| crystal | symmetry | system | method | remark | result | experiment |
|---|---|---|---|---|---|---|
| CoPtAl2 | P3m1 | - | MACE-MPA-0 (machine-learned potential) | without LO-TO splitting | top optical phonon 349 cm⁻¹ | - |
| Zn3GaAlO6 | R3m | +3% strain along [0001], no Poisson relaxation | PBE | - | hole mass (harmonic mean over directions) 1.130 m_e | - |
| NaLaBiI | P4/mmm | - | PBE+D3 | - | bulk modulus 35 GPa | - |
| yttrium orthoaluminate | R-3c | biaxial ε_∥ = +1%, (0001) plane | PBEsol | - | lattice constant a 5.309 Å; lattice constant c 12.53 Å; density 5.337 g/cm³; mean distance to the nearest neighbour 1.968 Å; shortest distance from Al to its first shell of neighbours 1.900 Å; longest distance from Al to its first shell of neighbours 1.900 Å | unstrained YAlO3 (orthorhombic perovskite, Pnma): density 5.35 g/cm³ |
| Ti2NbN3 | P-3m1 | - | PET-OMat-S (machine-learned potential) | - | shear modulus (Hill average) 129.8 GPa; Young's modulus (Hill average) 335.5 GPa; elastic constant C11 431.4 GPa; elastic constant C12 161.4 GPa; elastic constant C13 211.6 GPa; elastic constant C33 397.0 GPa | - |
| Mg4Te3S | Cm | - | r2SCAN | - | mean distance from the Mg site to its 4 nearest neighbours 2.714 Å | - |
| FeNiB2 | Pmc21 | - | r2SCAN | doubtful: it includes the strain energy of another functional's geometry | energy of formation -0.21 eV per atom | - |
| In2Ga2Al3P7 | I-4m2 | - | LDA | doubtful | mean electron mass 0.28 electron masses | - |
| YScAlN3 | P3m1 | - | AM05 | doubtful: the gap is so narrow that the bands may be inverted | mean electron mass 0.28 electron masses | - |
| L12 TiZn3 | Pm-3m | - | r2SCAN+rVV10 | - | density of states within about 0.2 eV of the Fermi level 0.739 states/eV per atom; mean Fermi velocity 3.780 10⁵ m/s | - |
| TiBiAl2O6 | R3 | - | revPBE | - | largest spin moment on one atom 0.751 μB | - |
| Sn2Te3Se | R-3m | - | r2SCAN | doubtful | density of states within about 0.4 eV of the Fermi level 0.454 states/eV per atom | - |
| Lu2Zn17 | R-3m | +2.4% biaxial strain in the (0001) plane | PBEsol | - | lattice constant a 8.960 Å; lattice constant c 12.67 Å; density 8.264 g/cm³; mean distance to the nearest neighbour 2.578 Å; shortest distance from Zn to its first shell of neighbours 2.513 Å; longest distance from Zn to its first shell of neighbours 3.159 Å | unstrained Lu2Zn17 (R-3m): a = 8.922, c = 13.102 Å (diffraction structure determination) |
| wurtzite tin carbide | - | under biaxial strain of +1.5% in the (0001) plane, other dimensions fixed | PBE | without LO-TO splitting | top optical phonon 596 cm⁻¹ | - |
| BaSrTi2O6 | P4/mmm | - | rev-vdW-DF2 | - | volume 12.5 Å³ per atom | - |
| ordered In0.2Al0.8Sb | R3m | - | PBEsol | - | lowest optical phonon at the zone centre (negative if imaginary) 29.81 cm⁻¹ | - |
| Na3SbS4 | I-43m | - | AM05 | - | theoretical smallest direct gap 2.003 eV | - |
| ordered Ba0.5Sr0.5TaO3 | P4/mmm | uniaxially strained by +1.6% along [100] | PBEsol | doubtful: the k-mesh, or the interpolation on it, may be too coarse | density of states at the Fermi level 0.233 states/eV per atom | - |
| HfMoZr2Te8 | - | sheet | PBEsol | - | work function 4.83 eV | - |
| Ba2SrO3 | P-3m1 | - | PW91 | - | theoretical band gap 2.47 eV | - |
| Ga2TeSe | P-6m2 | P-6m2 order with 30% unlike pairs | PET-MAD-S 1.6+D3(BJ) (machine-learned potential) | - | volume 27.3 Å³ per atom | - |
| Sr2MgB2O6 | C2/m | biaxial ε_∥ = +1.5%, (010) plane | HSE06 | - | theoretical smallest direct gap 6.140 eV | unstrained Sr2MgB2O6 (C2/m): optical gap 7.21 eV (single crystal, UV cut-off edge in transmission) |
| ordered In0.2Ga0.8As | I-4m2 | biaxial ε_∥ = -1%, (110) plane | SevenNet-l3i5 (machine-learned potential) | - | volume 24.7 Å³ per atom | - |
| rutile HfO2 | P42/mnm | +3% uniaxial strain along [110], other dimensions held | GW (G0W0@LDA) | - | theoretical band gap 5.75 eV | unstrained HfO2 (monoclinic, P21/c): band gap 6.0 eV (approximate) |